{"compound": "ScBN2", "space_group": "P3m1, #156", "system": "at the lattice parameters of AlBN2", "method": "SCAN", "calculated E_g^dir [eV]": 2.373}
{"compound": "YLuTa2O8", "space_group": "P2, #3", "system": "+2.4% biaxial strain in (010), no Poisson relaxation", "method": "DFT (PBEsol)", "directionally averaged hole effective mass (harmonic mean) [m₀]": 1.598, "strain-induced change in total energy [meV/atom]": 17.21, "⟨σ_∥⟩ (tension positive) [GPa]": 9.542}
{"compound": "InAlPAs", "space_group": "Pmm2", "method": "DFT (PBE)", "calculated VBM–CBM gap [eV]": 1.10}
{"compound": "BaSr2Ti3O9", "space_group": "P-3m1, #164", "system": "+2.25% isotropic strain within the (0001) plane", "method": "DFT (PBEsol)", "a [Å]": 5.673, "lattice parameter c [Å]": 6.701, "density [g/cc]": 5.336, "mean nearest-neighbour distance [Å]": 2.136, "shortest O–neighbor distance in the first coordination shell [Å]": 1.978, "longest O–X distance (X = first-shell neighbor) [Å]": 1.988}
{"compound": "SrTiNi2Bi2", "space_group": "R3m", "method": "PET-OMat-S (machine-learned potential)", "lowest zone-centre optic mode frequency (negative when imaginary) [1/cm]": 58.30}
{"compound": "alpha-MnTe", "space_group": "P63/mmc, #194", "system": "uniaxially strained by -3% along [0001]", "method": "DFT (LDA)", "remark": "doubtful", "average DOS within approximately ±0.2 eV of the Fermi level [states/eV per atom]": 0.363}
{"compound": "ordered LiTa0.5Nb0.5O3", "space_group": "C2, #5", "system": "-1% isotropic strain within the (100) plane", "method": "SCAN", "remark": "doubtful", "directionally averaged hole effective mass (harmonic mean) [m₀]": 1.727}
{"compound": "BaPtZnGa", "space_group": "R3m, #160", "method": "PET-OMAD-S (machine-learned potential)", "mean atomic volume [Å3/atom]": 23.8}
{"compound": "ordered Cd0.5Mg0.5S0.5Se0.5", "space_group": "P3m1, #156", "system": "+1.5% isotropic strain within the (0001) plane", "method": "revTPSS", "mean atomic volume [Å3/atom]": 26.5}
{"compound": "AgAu4Sn", "space_group": "P-6m2, #187", "method": "DFT (PBEsol)", "mean atomic volume [Å3/atom]": 18.2}
{"compound": "LiCdC12", "space_group": "P6/mmm", "method": "DFT (r2SCAN)", "remark": "doubtful: it relaxed to a cell whose proportions differ from the given one's by over 8%", "average DOS within approximately ±0.4 eV of the Fermi level [states/eV per atom]": 0.125, "C11 [GPa]": 679.3, "C12 [GPa]": 103.7, "C13 [GPa]": -1.04, "C33 [GPa]": 15.51, "C44 [GPa]": 0.03}
{"compound": "Hf3N4", "space_group": "I-43d, #220", "method": "vdW-DF-cx", "remark": "doubtful: it includes the strain energy of another functional's geometry", "ΔH_f [eV/atom]": -1.82}
{"compound": "Li2MnTa3O8", "space_group": "R3m", "method": "DFT (PBE)", "remark": "doubtful: it includes the strain energy of another functional's geometry", "ΔH_f [eV/atom]": -2.29}
{"compound": "MgAlLuO4", "space_group": "I4mm, #107", "method": "DFT (PBE)", "ΔH_f [eV/atom]": -2.35}
{"compound": "YPbPI2", "space_group": "P-6m2, #187", "method": "LDA (VWN)", "calculated VBM–CBM gap [eV]": 0.60}
{"compound": "CuAl3", "space_group": "Pm-3m", "method": "DFT (PBEsol)", "average DOS within approximately ±0.2 eV of the Fermi level [states/eV per atom]": 0.359, "mean Fermi speed [10⁵ m/s]": 12.04, "Hill-averaged shear modulus G_H [GPa]": 39.52, "Young's modulus E in the Hill approximation [GPa]": 104.9, "ΔE relative to C2/m [meV/atom]": 17.15, "Poisson's ratio (Voigt–Reuss–Hill average)": 0.327}
{"compound": "Pt5Ni3Ge2Si6", "space_group": "Pm, #6", "system": "uniaxially strained by +2.4% along [100]", "method": "DFT (PBE)", "mean atomic volume [Å3/atom]": 14.7}
{"compound": "RbGeBr2I", "space_group": "P4/mmm, #123", "method": "DFT (PBE)", "calculated E_g^dir [eV]": 0.443}
{"compound": "ordered Ta0.5Nb0.5C", "space_group": "P4/mmm, #123", "method": "DFT (r2SCAN)", "average DOS within approximately ±0.2 eV of the Fermi level [states/eV per atom]": 0.325, "mean Fermi speed [10⁵ m/s]": 8.837}
{"compound": "1T-TiTe2", "space_group": "P-3m1", "system": "-0.8% biaxial strain in the (0001) plane", "method": "rev-vdW-DF2", "mean atomic volume [Å3/atom]": 26.2, "measured": "unstrained TiTe2 (P-3m1): volume = 26.76 Å³/atom (diffraction)"}
{"compound": "Mg3SnZn2O6", "space_group": "Cm, #8", "method": "DFT (PBEsol)", "average electron effective mass [m₀]": 0.44}
{"compound": "Sc3GaAl2N6", "space_group": "Amm2, #38", "method": "PET-MAD-S 1.6 (machine-learned potential)", "ΔH_f [eV/atom]": -1.56}
{"compound": "SnSi2Ge3", "space_group": "Imm2, #44", "system": "uniaxial ε_[010] = -3%, ε_⊥ = 0", "method": "GLLB-SC", "calculated E_g^dir [eV]": 0.758}
{"compound": "cubic GaAs", "system": "uniaxial ε_[111] = -4.5%, ε_⊥ = 0", "method": "DFT (LDA)", "remark": "doubtful: the gap is so narrow that the bands may be crossed or inverted", "calculated E_g^dir [eV]": 0.211, "measured": "unstrained GaAs (sphalerite, F-43m): band gap = 1.43 eV (at Γ)"}